double perovskite Ca2FeWO6 (P21/c) by r²SCAN+U → crystal density 5.85 g/cm^3, energy relative to competing phases -13 meV atom⁻¹
BaGa2GeTe6 (P1) by r²SCAN+rVV10 → net magnetization 0.0 μB per atom
Ti4V2Cu3 (I4/mmm) by PBE → net magnetization 0.0 μB per atom
NaTl₂Sb (P4/mmm, tetragonal) by r2SCAN → cell volume per atom 28 Å³/atom
Hf₅TaFeIn (P4mm, tetragonal) by r2SCAN → net magnetization 0.1 μB per atom
Na₂In₂GeS₆ (I-42d, tetragonal), ion: Na, by: vacancy, directions: 1 by a learned potential (on structures that it relaxed and DFT didn't) → vacancy-mediated Na migration barrier (MLIP) 0.32 eV
NaBe₂(BO₃)F₂ (P2₁, monoclinic) by r2SCAN → cell volume per atom 10 Å³/atom [measured: NaBe2(BO3)F2 (C2): volume 10.66 Å³/atom (diffraction)]
Rh6Al5Si2 (R-3m) by r2SCAN → crystal density 7.57 g/cm^3, energy relative to competing phases 46 meV atom⁻¹, cohesive energy per atom 5.59 eV atom⁻¹, electronic DOS g(E_F) 0.26 per eV per atom
ordered TaTe₀.₅SeS₀.₅ (P3m1, trigonal) by rev-vdW-DF2 → net magnetization 0.0 μB per atom
RbCuCoF₇ (P-1, triclinic) by r²SCAN+U → net magnetization 0.2 μB per atom
BeMn₂Si₂O₇ (P2₁, monoclinic) by r²SCAN+U+rVV10 → calculated smallest valence-to-conduction band separation at the same k-point 3.35 eV
zinc-blende MgSe (F-43m) by HSE06 → calculated smallest valence-to-conduction band separation at the same k-point 3.62 eV [measured: band gap 4.05 eV (zinc blende, 300 K)]
Ba₂RhNbO₆ (P-6m2, hexagonal) by r2SCAN → crystal density 6.57 g/cm^3, cohesive energy per atom 5.94 eV atom⁻¹
K₂Hf₂As₂O (I4/mmm, tetragonal) by r2SCAN → maximum on-site magnetic moment 0.13 μB, magnetisation μ_0M 0.06 T, absolute spin polarisation at the Fermi level 0.0 %, energy of the lowest non-ferromagnetic order relative to the ferromagnetic state 0.0 meV per magnetic atom
BaBeSi₂O₆ (P2₁, monoclinic) by G0W0 from r²SCAN → calculated difference between the direct and fundamental G0W0 band gaps without excitonic effects 0.04 eV
K₂CoO₃ (Cmcm, orthorhombic) by r²SCAN+U → maximum on-site magnetic moment 2.85 μB, magnetisation μ_0M 0.00 T, energy of the lowest non-ferromagnetic order relative to the ferromagnetic state -327.4 meV per magnetic atom